DFT results

| formula | space group | case | method | remark | computed lowest direct band-gap energy E_dir [eV] | measured |
|---|---|---|---|---|---|---|
| Ge1 Se4 Tl2 Zn1(100) | I-42m | slab thickness = 4.0 Å | HSE06@PBE | - | 1.450 | - |
| S3 Sb2 | R-3m | 2D sheet, 2 layers thick | r²SCAN+D3(BJ) | - | 0.642 | bulk S3 Sb2 (Pnma): smallest direct gap 1.72 eV (single crystal, optical absorption) |
| ordered TiNCl0.5Br0.5 | R3m | 2D sheet, 3 layers thick | PBE+D3(BJ) | doubtful: the gap is so narrow that the bands may be crossed or inverted | 0.598 | - |
| ordered Ga0.25Al0.75P0.25As0.75(010) | Cm | slab thickness = 8.0 Å | PBEsol+D3(BJ) | - | 1.461 | - |
| hexagonal La2O3(0001) | - | slab thickness = 6.0 Å | HSE06@PBE | - | 5.516 | La2O3 (C-form, Ia-3): optical gap 5.6 eV (film, onset of strong absorption, UV absorption edge) |
| In2GaP3 | I-4m2 | - | DFT (PBE) | - | 0.900 | - |
| Sb2SeTe2 | R3m | - | r²SCAN+D4 | - | 0.252 | Sb2SeTe2 (alloy, R-3m): band gap 0.24 eV (300 K, infrared transmission) |
| As2 Ga3 P1(10-10) | P63mc | slab thickness = 3.4 Å | HSE06@PBE | - | 2.632 | - |
| NaCuSe | P4/nmm | - | HSE06 hybrid DFT | - | 1.267 | - |
| zinc-blende CdS | F-43m | (110) surface, 6.2 Å film | HSE06@PBE | - | 2.683 | bulk CdS (sphalerite, F-43m): band gap 2.42 eV (298 K) |
| rhombohedral Bi2Se3 | R-3m | - | r²SCAN+D3(BJ) | - | 0.622 | band gap 0.35 eV (rhombohedral alpha) |
| As1 In3 P1 Sb1(100) | Imm2 | slab thickness = 6.5 Å | HSE06 hybrid DFT | - | 1.254 | - |
| L21 Ru2TiSn | - | - | r²SCAN+rVV10 | - | 0.251 | - |
| As2 Ga1 In2 P1(11-20) | P3m1 | slab thickness = 8.4 Å | DFT (PBE) | - | 1.052 | - |
| Hg1 Pb1 Se2 | R3m | - | HSE06@PBE | - | 1.221 | - |
| Ge3 S1 Se1 Te1(11-20) | P3m1 | slab thickness = 9.9 Å | HSE06 hybrid DFT | doubtful: the cells may differ in a second way, such as a distortion that only some of them made, so their differences needn't come from the stated change | 0.927 | - |
| wurtzite AlSb(11-20) | - | slab thickness = 10.9 Å | r2SCAN meta-GGA | - | 1.568 | bulk AlSb (zincblende, F-43m): smallest direct gap 2.22 eV |
| rhombohedral LaGaO3(11-20) | - | slab thickness = 11.1 Å | DFT (PBEsol) | - | 2.823 | bulk LaGaO3 (Pnma): band gap 4.4 eV |
| cotunnite-type CaH2(010) | Pnma | slab thickness = 3.5 Å | SCAN | - | 4.194 | - |
| ordered In0.5Ga0.5N(11-20) | P3m1 | slab thickness = 10.1 Å | DFT-LDA | - | 0.735 | In0.5Ga0.5N (alloy, wurtzite, P63mc): band gap 1.75 eV (film, 295 K, optical absorption) |
| BN | P-6m2 | sheet, 3 layers | optB88-vdW | - | 4.554 | BN (hexagonal layered, P63/mmc): smallest direct gap 6.36 eV (film, 300 K, photocurrent excitation spectroscopy) |
| As1 Cl2 P1 Sn2 | Pm | 2D sheet, layer count 1 | PBEsol+D3(BJ) | - | 1.635 | - |
| InAlO3 | R3c | (11-20) surface, 7.8 Å film | HSE06 hybrid DFT | - | 3.155 | - |
| cubic diamond (C) | - | (111) slab, film thickness: 12.3 Å, termination: H | rSCAN | - | 3.070 | bulk C (Fd-3m): smallest direct gap 7.3 eV (ultraviolet reflectance with Kramers-Kronig analysis) |
| zuktamrurite (FeP2) | - | - | HSEsol | - | 1.782 | - |
| Cl2 Sr1 | - | (010)-oriented film, roughly 13 Å in thickness, outermost Cl sites occupied by F | HSE06 hybrid DFT | - | 6.314 | - |
| Ga1 Li1 O2(001) | I41/amd | slab thickness = 8.5 Å | DFT (PBEsol) | - | 2.091 | bulk Ga1 Li1 O2 (orthorhombic, Pna21): band gap 5.6 eV |
| B1 H4 Rb1 | - | (001)-oriented film, ~10 Å thick, indexed on the ordered crystal's axes, outermost H replaced by F | HSE06 hybrid DFT | - | 6.756 | - |
| Al1 N3 Sc2(10-10) | P-3m1 | slab thickness = 13.4 Å | DFT (PBEsol) | - | 0.924 | - |
| zinc-blende SnC | F-43m | (110) surface, 10.8 Å film, hydrogen-capped | HSE06@PBE | - | 2.403 | - |
| InGaPAs | R3m | (11-20) surface, 4.1 Å film | HSE06 hybrid DFT | - | 2.611 | - |
| Hf1 O2 | Pca21 | - | DFT (PBE) | - | 4.617 | Hf1 O2 (monoclinic, P21/c): smallest direct gap 5.61 eV (powder, 300 K, diffuse reflectance) |